Calculated properties

PBEsol predicts that antifluorite sodium selenide [Fm-3m, #225] has a lattice thermal conductivity at 300 K, averaged over x, y and z of 4.272 W/mK and a direction-averaged lattice contribution to the thermal conductivity at 300 K with every element isotopically pure of 4.318 W/mK.

Measurements on ZnSe (F-43m) find a thermal conductivity of 18 W/(m K) (300 K, CVD material). r2SCAN gives zinc-blende ZnSe a lattice thermal conductivity at 300 K, averaged over x, y and z of 19.63 W/mK and a direction-averaged lattice contribution to the thermal conductivity at 300 K with every element isotopically pure of 20.87 W/mK.

PET-OMAD-S+D3(BJ) (machine-learned potential) gives ordered Al0.5Ga0.5N [P4/nmm, #129] (4/4 SL) a lattice thermal conductivity at 300 K, averaged over x, y and z of 16.30 W/mK, a 300 K lattice thermal conductivity (LTC) transverse to the c axis of 17.21 W/mK, a c-axis lattice thermal conductivity at 300 K of 14.47 W/mK and a direction-averaged lattice contribution to the thermal conductivity at 300 K with every element isotopically pure of 16.39 W/mK.

PET-OMat-S (machine-learned potential) gives ordered AlP0.75As0.25 [R3m, #160] ((0001) in-plane biaxial strain of -1%) a lattice thermal conductivity at 300 K, averaged over x, y and z of 46.05 W/mK, a 300 K lattice thermal conductivity (LTC) transverse to the c axis of 55.64 W/mK and a direction-averaged lattice contribution to the thermal conductivity at 300 K with every element isotopically pure of 46.05 W/mK.

PET-OMat-S (machine-learned potential) gives germanium nitride [I-43d, #220] a lattice thermal conductivity at 300 K, averaged over x, y and z of 64.38 W/mK and a direction-averaged lattice contribution to the thermal conductivity at 300 K with every element isotopically pure of 74.03 W/mK.

PET-MAD-S 1.6 (machine-learned potential) gives Mg3ZnO4 [Cmmm] (at 6 GPa) a lattice thermal conductivity at 300 K, averaged over x, y and z of 23.72 W/mK and a direction-averaged lattice contribution to the thermal conductivity at 300 K with every element isotopically pure of 25.11 W/mK.

When YNiSb (F-43m) is measured, the thermal conductivity is 2.3 W/(m K) (300 K, lattice part). r2SCAN predicts that YNiSb [F-43m] has a lattice thermal conductivity at 300 K, averaged over x, y and z of 9.084 W/mK and a direction-averaged lattice contribution to the thermal conductivity at 300 K with every element isotopically pure of 9.322 W/mK.

PBEsol predicts that ordered Cd0.125Hg0.375Zn0.5S [P3m1, #156] (remark: doubtful) has a lattice thermal conductivity at 300 K, averaged over x, y and z of 1.534 W/mK, a 300 K lattice thermal conductivity (LTC) transverse to the c axis of 1.873 W/mK, a c-axis lattice thermal conductivity at 300 K of 0.855 W/mK and a direction-averaged lattice contribution to the thermal conductivity at 300 K with every element isotopically pure of 1.563 W/mK.

PET-OMat-S+D3(BJ) (machine-learned potential) predicts that Mg3NBi [Pm-3m] (at 5 GPa) has a lattice thermal conductivity at 300 K, averaged over x, y and z of 8.026 W/mK and a direction-averaged lattice contribution to the thermal conductivity at 300 K with every element isotopically pure of 8.243 W/mK.

PET-MAD-S 1.6 (machine-learned potential) predicts that Zn6Te5O [P31m] has a lattice thermal conductivity at 300 K, averaged over x, y and z of 6.343 W/mK, a 300 K lattice thermal conductivity (LTC) transverse to the c axis of 6.178 W/mK, a c-axis lattice thermal conductivity at 300 K of 6.671 W/mK and a direction-averaged lattice contribution to the thermal conductivity at 300 K with every element isotopically pure of 6.504 W/mK.

r2SCAN gives LiPdTiTl [F-43m, #216] a lattice thermal conductivity at 300 K, averaged over x, y and z of 5.176 W/mK and a direction-averaged lattice contribution to the thermal conductivity at 300 K with every element isotopically pure of 5.269 W/mK.

r2SCAN predicts that As2Na4Zn [R-3m, #166] has a lattice thermal conductivity at 300 K, averaged over x, y and z of 1.728 W/mK, a 300 K lattice thermal conductivity (LTC) transverse to the c axis of 1.856 W/mK, a c-axis lattice thermal conductivity at 300 K of 1.473 W/mK and a direction-averaged lattice contribution to the thermal conductivity at 300 K with every element isotopically pure of 1.733 W/mK.